ilmenite nickel titanate, at a pressure of 8 GPa
functional: HLE17
harmonic average of the effective mass of holes over crystal directions: 1.588 m_e
largest single-site spin moment (m_max): 1.571 μ_B
measured: NiTiO3 (R-3) at ambient pressure: ordered moment 2.25 μB (powder, for Ni, neutron diffraction)

PbBeSTe (space group I4̄m2, #119)
functional: PBEsol
harmonic average of the effective mass of holes over crystal directions: 0.350 m_e

C2H4N4 (space group Cc)
functional: PBEsol+D3
remark: doubtful
harmonic average of the effective mass of holes over crystal directions: 4.000 m_e

wurtzite beryllium oxide, uniaxial [11̄00] strain of -1.2%
functional: MS1
harmonic average of the effective mass of holes over crystal directions: 1.174 m_e
energy relative to the unstrained structure: 1.415 meV per atom
applied uniaxial stress (σ > 0 for tension): -5.086 GPa

TlZn₂I₅ (space group C2, #5)
functional: SCAN
remark: doubtful
harmonic average of the effective mass of holes over crystal directions: 1.232 m_e

PbHgZnSe3 (space group P3m1)
functional: TASK
harmonic average of the effective mass of holes over crystal directions: 0.644 m_e

Bi₂MoO₆ (space group I4̄2m, #121)
functional: r²SCAN
remark: doubtful
harmonic average of the effective mass of holes over crystal directions: 2.768 m_e

C38H22 (space group P21/c), at 2 GPa
functional: MS1
harmonic average of the effective mass of holes over crystal directions: 2.674 m_e

double perovskite MgLa₂GeO₆, (0001) plane strained biaxially by -1%
functional: TASK
remark: doubtful
harmonic average of the effective mass of holes over crystal directions: 1.740 m_e

molybdenum diselenide (space group P6̄m2, #187), at a pressure of 1 GPa
functional: mTASK
remark: doubtful
harmonic average of the effective mass of holes over crystal directions: 1.187 m_e
measured: MoSe2 (phase not stated): hole mass 0.75 m_e (monolayer, spin-resolved, heavier of two spin-split valence bands)

AuAlGeSe₄ (space group I4̄, #82)
functional: r²SCAN
remark: doubtful
harmonic average of the effective mass of holes over crystal directions: 1.347 m_e

Fr2PdH4 (space group I4/mmm)
functional: r²SCAN
remark: doubtful
harmonic average of the effective mass of holes over crystal directions: 5.340 m_e

NaYSSe (space group R3m, #160)
functional: AM05
harmonic average of the effective mass of holes over crystal directions: 0.511 m_e
median optical transition energy: 5.559 eV

CsPbInBr₅Cl (space group P1, #1), at a pressure of 1.5 GPa
functional: r²SCAN
harmonic average of the effective mass of holes over crystal directions: 1.548 m_e

InSiGe₂C₃N (space group Pm, #6)
functional: PBEsol
harmonic average of the effective mass of holes over crystal directions: 0.515 m_e
modulus of rigidity (Hill average): 123.1 GPa
aggregate Young's modulus Y (VRH): 300.4 GPa
ν (Hill average): 0.220
Vickers hardness predicted by an empirical model: 18.59 GPa

YScInN₃ (space group Imm2, #44), uniaxially strained by +1.5% along [001], zero transverse strain
functional: PBEsol
harmonic average of the effective mass of holes over crystal directions: 0.521 m_e
energy relative to the unstrained structure: 2.741 meV per atom
applied uniaxial stress (σ > 0 for tension): 4.797 GPa

HgCd₄S₃Se₂ (space group Imm2, #44)
functional: PBEsol
harmonic average of the effective mass of holes over crystal directions: 0.142 m_e

W₂S₃Se (space group Cm, #8), (100) plane strained biaxially by +1.2%
functional: r2SCAN+rVV10
harmonic average of the effective mass of holes over crystal directions: 0.641 m_e

R-niobium pentoxide, (100) plane strained biaxially by -0.75%
functional: PBEsol
harmonic average of the effective mass of holes over crystal directions: 1.931 m_e
energy relative to the unstrained structure: 1.202 meV per atom
avg. in-plane stress (+ = tension): -1.873 GPa

fluorite calcium fluoride, (110) in-plane biaxial strain of +3%, no out-of-plane cell relaxation
functional: PBEsol
harmonic average of the effective mass of holes over crystal directions: 2.004 m_e
energy relative to the unstrained structure: 13.63 meV per atom
avg. in-plane stress (+ = tension): 5.094 GPa

Rb₂SrSn₂Se₄ (space group C2/m, #12)
functional: PBEsol
remark: doubtful
harmonic average of the effective mass of holes over crystal directions: 0.573 m_e

CCl₃F (space group Pnma, #62)
functional: rVV10
remark: doubtful
harmonic average of the effective mass of holes over crystal directions: 3.681 m_e

beta-acetonitrile (C₂H₃N), at a pressure of 3 GPa
functional: r2SCAN+D3(BJ)
harmonic average of the effective mass of holes over crystal directions: 1.379 m_e

B4P3As (space group Amm2)
functional: LDA
harmonic average of the effective mass of holes over crystal directions: 0.275 m_e

B₄NPAs₂ (space group P4̄m2, #115)
functional: PBEsol
remark: doubtful: the gap is so narrow that the bands may be inverted
harmonic average of the effective mass of holes over crystal directions: 0.274 m_e

In2PbF4 (space group I4/mmm)
functional: HLE17
harmonic average of the effective mass of holes over crystal directions: 2.167 m_e
median optical transition energy: 5.000 eV

orthorhombic perovskite lead zirconate (space group Pbam, #55), (001) in-plane biaxial strain of +3%, no out-of-plane cell relaxation
functional: PBEsol
harmonic average of the effective mass of holes over crystal directions: 0.716 m_e
energy relative to the unstrained structure: 20.39 meV per atom
avg. in-plane stress (+ = tension): 6.763 GPa

C₁₀H₈Cl₂CuI₂N₂ (space group P1̄, #2), uniaxially strained by +1.5% along [100], zero transverse strain
functional: HSE06+D3(BJ)
remark: doubtful
harmonic average of the effective mass of holes over crystal directions: 1.565 m_e

Zn2Si2SbPAs2 (space group C2)
functional: PBEsol
harmonic average of the effective mass of holes over crystal directions: 0.154 m_e

Pb₂SeBr₂ (space group R3̄m, #166), uniaxially strained by -3.6% along [11̄00], zero transverse strain
functional: rev-vdW-DF2
harmonic average of the effective mass of holes over crystal directions: 0.425 m_e
energy relative to the unstrained structure: 6.747 meV per atom
applied uniaxial stress (σ > 0 for tension): -1.815 GPa

Pb2Cd2SSe3 (space group R3m)
functional: r²SCAN
harmonic average of the effective mass of holes over crystal directions: 0.701 m_e

SrCaS₂O₈ (space group R3̄, #148), uniaxial [0001] strain of -0.8%
functional: PBEsol
harmonic average of the effective mass of holes over crystal directions: 2.820 m_e
energy relative to the unstrained structure: 0.197 meV per atom
applied uniaxial stress (σ > 0 for tension): -0.366 GPa